Computed values

With DFT-PBEsol, we obtain for trigonal In2Al2NAs3 (No. 156) a volume of 22.1 Å³/atom.
Calculations on Pd4Cd3Al (I4/mmm) with MACE-MPA-0 (machine-learned potential) yield a volume of 16.8 Å³/atom.
With optB88-vdW, we obtain for tetragonal SrMoS4 (No. 141) a volume of 28.4 Å³/atom.
Calculations on triclinic C18H10Cl2O2S2 (No. 2) (ε_[100] = -2.4%, uniaxial) with HSE06+D3(BJ) yield a volume of 11.0 Å³/atom. In experiments on unstrained C18H10Cl2O2S2 (P-1), the volume is 11.20 Å³/atom (130 K, diffraction).
Calculations on monoclinic ordered Mg0.5Hg0.5Se (No. 12) with DFT (LDA) yield a volume of 21.7 Å³/atom.
With DFT-PBEsol, we obtain for alpha-Bi (ε_[11-20] = -1.5%, uniaxial) a volume of 34.3 Å³/atom. Measurements on unstrained Bi (R-3m) find a volume of 35.38 Å³/atom (diffraction).
Calculations on tetragonal MoAg4 (No. 87) with EAM (force field) yield a volume of 17.2 Å³/atom.
With MACE-MPA-0 (machine-learned potential), we obtain for hexagonal MnAl6Ge2 (No. 189) a volume of 15.9 Å³/atom.